First-principles data

[GGA-PBEsol] GdVO4 (I41/amd): net magnetic moment = 1.17 μB per atom
[rev-vdW-DF2] WPtRhCo (Ama2, no. 40), 1 + 1 superlattice: net magnetic moment = 0.19 μB per atom
[HISS] Pu2Ir3Rh3B4 (P6/mmm, no. 191), 1 + 1 superlattice (remark: doubtful: differences from other cells or methods may come from unequal k-meshes, smearings or other settings): net magnetic moment = 0.97 μB per atom
[mBEEF] NbWFe2Co8 (P-4m2, no. 115), 1 + 1 superlattice: net magnetic moment = 1.33 μB per atom
[r²SCAN] full-Heusler Co2MnGa: net magnetic moment = 1.08 μB per atom [experiment: saturation moment per atom 1.012 μB (L21 full Heusler (Cu2MnAl type), magnetometry)]
[r²SCAN] Ti6CN2 (P-31m) (remark: doubtful): net magnetic moment = 0.20 μB per atom
[GGA-PBEsol] Sc6Ru4FeCo (Pmma, no. 51), 2 + 2 superlattice: net magnetic moment = 0.13 μB per atom
[BLYP] Ti4CrWGa4 (P4/m, no. 83): net magnetic moment = 0.24 μB per atom
[v2-sregTM] FeCoPt2Ni2 (P-6m2, no. 187), 1 + 1 superlattice: net magnetic moment = 1.17 μB per atom
[PBEsol+SOC] Fe2RuRhPt2 (P4mm, no. 99), 1 + 1 superlattice (remark: not the ground state): net magnetic moment = 0.80 μB per atom
[r²SCAN] MgMnW2O8 (P-1, no. 2), 2 + 2 superlattice (remark: not the ground state): net magnetic moment = 0.42 μB per atom
[SCAN] MnFe2 (Fmmm, no. 69): net magnetic moment = 1.70 μB per atom